DFT results

monoclinic Hf₄Mn₂Fe₃Co₃ in #12 was studied in GGA-PBEsol, where its density of electronic states g(E) within roughly 0.4 eV on either side of the Fermi level equals 1.192 states/eV per atom, its spin polarization around the Fermi energy equals -4.85 %, its G_VRH equals 77.43 GPa, its E_VRH equals 201.7 GPa, its maximum local spin moment equals 1.658 μB and its E − E(P1̄ ordering) equals -0.517 meV per atom. Within r²SCAN, monoclinic AuZn₅ in #11 is found to have a density of electronic states g(E) within roughly 0.4 eV on either side of the Fermi level of 0.243 states/eV per atom. HfMo5 in Cmmm was studied in r²SCAN, where its length of lattice vector a equals 4.502 Å, its cell length b equals 9.648 Å, its unit-cell edge length c equals 4.513 Å, its D_calc equals 11.15 g/cm³ and its average nearest-neighbor distance equals 2.736 Å. Within vdW-DF-cx, LuAu2 in P6/mmm (+1.2% uniaxial strain along [0001]) (remark: without LO-TO splitting) is found to have a top zone-centre optical mode of 167 1/cm. trigonal Ti₂N₂Te in #164 was studied in HSE06, where its incompressibility equals 138 GPa. Within PBEsol+DMFT, Hf2NbS3Te3 in P3m1 (-3% biaxial strain in the (0001) plane) is found to have a largest persistent d-electron local moment in the paramagnet of 0.261 μB, a maximum short-time (τ = 0) d-shell moment of 1.753 μB and a quasiparticle mass enhancement 1/Z of 1.105. Within vdW-DF3-opt1, hexagonal SrCuSn in #194 is found to have a density of electronic states g(E) within roughly 0.2 eV on either side of the Fermi level of 0.949 states/eV per atom. Within MACE-MPA-0 (machine-learned potential), orthorhombic Sn₂Si₄C₃Ge₃ in #25 is found to have a lowest optical-branch frequency at the BZ center (negative for an imaginary mode) of 64.99 1/cm. tetragonal SrY₃Mg₄ in #123 was studied in vdW-DF-cx, where its density of electronic states g(E) within roughly 0.2 eV on either side of the Fermi level equals 1.215 states/eV per atom, its G_VRH equals 19.74 GPa, its E_VRH equals 50.30 GPa, its stiffness matrix element C11 equals 79.50 GPa, its stiffness matrix element C12 equals 1.78 GPa and its stiffness matrix element C13 equals 31.15 GPa. Within HSE06, hexagonal Ti₆CoS₂ in #189 is found to have a density of electronic states g(E) within roughly 0.2 eV on either side of the Fermi level of 0.367 states/eV per atom. Within r²SCAN, monoclinic RuRhFe₂P₄ in #6 is found to have a computed energy band gap of 0.00 eV. Within r²SCAN+rVV10, rhombohedral CoNiCl₆ in #166 is found to have a spin polarization around the Fermi energy of 64.12 % and a maximum local spin moment of 1.076 μB. Within GFN1-xTB (tight binding), beta-Si3N4 in P63/m (-2.4% uniaxial strain along [0001]) is found to have a directionally averaged hole effective mass (harmonic mean) of 1.784 m_e, an E(ε) − E(0) of 6.866 meV per atom and a uniaxial tensile stress (negative in compression) of -8.159 GPa. Within r²SCAN, orthorhombic MgTiPd₂ in #65 is found to have an average volume per atom of 15.8 Å3/atom. Within HSE06, tetragonal In₂GaAlSe₄ in #82 is found to have an average volume per atom of 28.2 Å3/atom. monoclinic In₃GaAl₂As₆ in #8 (biaxially strained by -1.2% in the (001) plane) was studied in r²SCAN, where its strong optical absorption onset E_onset at 10 μm⁻¹ equals 2.173 eV, its reflectivity at 589 nm equals 35.24 %, its refractive index at 589 nm equals 3.882, its k (589 nm) equals 0.376, its refractive index at 193 nm equals 1.331 and its k (193 nm) equals 2.675. Within GGA-PBEsol, monoclinic BiTeS in #12 (biaxially strained by -2% in the (001) plane) is found to have a length of lattice vector a of 14.53 Å, a cell length b of 4.181 Å, a unit-cell edge length c of 5.651 Å, a D_calc of 7.139 g/cm³, an average nearest-neighbor distance of 2.759 Å and a minimum first-shell coordination distance d_min of S of 2.700 Å. Within TASK, orthorhombic Rb₃ReO₄ in #44 is found to have a median of the energy distribution of optical transitions of 9.110 eV. tetragonal Pb₄Hf₃O₁₀ in #139 (with the lattice vectors of Ba₄Hf₃O₁₀) was studied in mTASK, where its me* equals 0.45 m_e. Within SevenNet-0 (machine-learned potential), trigonal CdCu₇S₅Se₃ in #156 is found to have an incompressibility of 72 GPa. Within GGA-PBEsol, orthorhombic Fe₃Co in #71 (biaxially strained by +4.5% in the (010) plane) is found to have an average volume per atom of 11.7 Å3/atom. monoclinic Mo₅Ru₃Ni₂ in #8 (2.5 GPa) was studied in HSE06, where its density of electronic states g(E) within roughly 0.2 eV on either side of the Fermi level equals 0.642 states/eV per atom. Measurements on unstrained Nb3Sn (Pm-3n) find a volume of 18.42 Å³/atom (diffraction). A15 Nb₃Sn in #223 (uniaxial strain ∥ [001]: +0.8%) was studied in HISS, where its average volume per atom equals 18.3 Å3/atom. NbTe in P63/mmc was studied in GGA-PBEsol, where its incompressibility equals 130 GPa. tetragonal Ru₄Co₅ in #139 was studied in r²SCAN, where its polycrystalline transverse sound velocity equals 3.305 km s⁻¹ and its Debye temperature from elastic constants equals 474.5 K. Within PET-OMAD-S (machine-learned potential), hexagonal LaB₄C₄ in #187 is found to have a formation energy of -0.04 eV per atom. monoclinic GeH₃F in #14 was studied in rVV10 (remark: doubtful), where its directionally averaged hole effective mass (harmonic mean) equals 6.511 m_e. fcc Al was studied in r²SCAN, where its density of electronic states g(E) within roughly 0.2 eV on either side of the Fermi level equals 0.357 states/eV per atom and its mean carrier speed at the Fermi energy equals 15.24 10⁵ m/s. trigonal CoNi₄Al₅ in #156 was studied in LDA, where its magnetization M equals 0.09 μ_B/atom. Ga6PAs5 in C2 was studied in HSE06, where its computed energy band gap equals 1.50 eV. Within vdW-DF-cx, C2H6O6 in P21/c (at 6 GPa) is found to have a directionally averaged hole effective mass (harmonic mean) of 1.504 m_e. Within SG4, rhombohedral CaLa₂SnO₆ in #148 is found to have a directionally averaged hole effective mass (harmonic mean) of 1.310 m_e.